r2SCAN gives monoclinic FeBi<sub>4</sub>S<sub>7</sub> (space group #12) an enthalpy of formation of -0.42 eV/atom. r2SCAN+U predicts that monoclinic MnLiO<sub>2</sub> (space group #14) has a maximum atomic magnetic moment μ<sub>max</sub> of 3.37 μ_B, a saturation magnetisation μ_0M_s of 0.00 T and an energy of the lowest non-ferromagnetic order relative to the ferromagnetic state of -19 meV per magnetic atom. When MnLiO2 (Pmmn) is measured, the ordered moment is 3.69 μB (for Mn, at 11 K, by neutron diffraction, on a powder).